Calculated properties

K₃Na(SO₄)₂ [No. 164]
functional: HSE06 hybrid DFT
computed Eg^dir: 7.57 eV

Mn3Fe3OsN7 [R3], (14-50) surface, slab: large
functional: r2SCAN meta-GGA
energy of nitrogen adsorption with the regularized-restored SCAN (r²SCAN) functional: 1.33 eV
energy of oxygen adsorption with the regularized-restored SCAN (r²SCAN) functional: 0.93 eV
E_ads(N) − E_ads(O) (r2SCAN): 0.40 eV

Sb₃TeBr₇ [No. 156]
functional: vdW-DF3-opt2
mean atomic volume: 33 Å³/atom

Sr8CuCoFe6O24 [Pm-3m]
functional: r2SCAN meta-GGA
mean atomic volume: 11 Å³/atom

Hf₂Sb [No. 139], (1 1 2) surface plane
functional: r2SCAN meta-GGA
E_vac − EF: 3.9 eV

PbBi2S4 [R-3m]
functional: r²SCAN+rVV10
mean atomic volume: 26 Å³/atom
lab value: PbBi2S4 (Pnma): volume = 25.19 Å³/atom (diffraction)

Nd₅AgCdBi [No. 69]
functional: DFT (PBEsol)
remark: 4f levels left out
computed band-gap energy: 0.0 eV

Rh3GaSb [P-6m2]
functional: r2SCAN meta-GGA
computed band-gap energy: 0.0 eV

K₃TaO₄ [No. 31]
functional: r2SCAN meta-GGA
rigidity modulus: 8 GPa
elastic modulus (E): 23 GPa

GeTa2O6 [C2/c]
functional: DFT (PBEsol)
mean atomic volume: 13 Å³/atom

Mg₅Pd₆Bi [No. 123], (0 0 1) surface plane
functional: r2SCAN meta-GGA
surface energy: 0.6 J m-2

Cs2MgGeTe2Se2 [C2], (100) surface
functional: r²SCAN+rVV10
remark: a learned potential puts a cut that couldn't be used 0.07 J/m² lower
semilocal EA: 3.01 eV
semilocal IP: 4.96 eV